| compound | symmetry | system | method | calculated largest gap near E_F [eV] | calculated E_gap (HOMO-LUMO) [eV] | measured |
|---|---|---|---|---|---|---|
| GeSi3O8 | C2 | neutral F interstitial, 24-atom cell | PBEsol+D3(BJ) | 3.907 | 0.756 | - |
| rhombohedral Al4C3 | R-3m, no. 166 | zinc-on-aluminum substitution (Zn_Al) (site 1 of 2), 1-in-16 replacement | rSCAN | 1.354 | 0.000 | undoped Al4C3 (R-3m): band gap = 2.0 eV (approximate value) |
| Ge2SnSiO8 | Immm | - | HSE06@PBE | 3.824 | 3.824 | - |
| tetragonal CsHF2 | I4/mcm, no. 140 | barium-on-cesium substitution (Ba_Cs), 1-in-8 replacement | DFT-PBEsol | 6.106 | 0.000 | - |
| ZrSnS2Se2 | P3m1 | - | DFT (LDA) | 0.372 | 0.372 | - |
| Ga4In2P5As | Pm, no. 6 | neutral gallium antisite on the indium site (Ga_In) (next to 2 As and 2 P), supercell of 24 atoms | HSE06@PBE | 1.657 | 1.657 | - |
| ordered Cd0.5Zn0.5S0.5Se0.5 | Cm, no. 8 | thallium-on-cadmium substitution (Tl_Cd) (next to 4 Se), with 25% thallium and +1.5% equibiaxial strain parallel to (11-20) in the ordered crystal's frame | DFT (LDA) | 0.400 | 0.000 | Cd0.5Zn0.5S0.5Se0.5 (wurtzite, P63mc): band gap = 2.43 eV (film, 300 K, optical transmission) |
| AlScIn2O6 | P-6m2, no. 187 | neutral scandium vacancy (V_Sc), supercell of 40 atoms | DFT-PBEsol | 1.640 | 0.000 | - |
| HfCeO4 | C2/c, no. 15 | - | DFT-r2SCAN | 2.198 | 2.198 | - |
| 4H-SiC | P63mc | Ga substituting for Si (site 2 of 2), 1 in 16 | SCAN | 2.272 | 0.000 | undoped SiC (4H, P63mc): band gap = 3.3 eV (indirect) |
| MoS2 | - | sheet | DFT-HSE06 | 2.382 | 2.382 | - |
| InAl3O6 | R3 | neutral In interstitial, 40-atom cell | RPBE+D3 | 2.508 | 0.000 | - |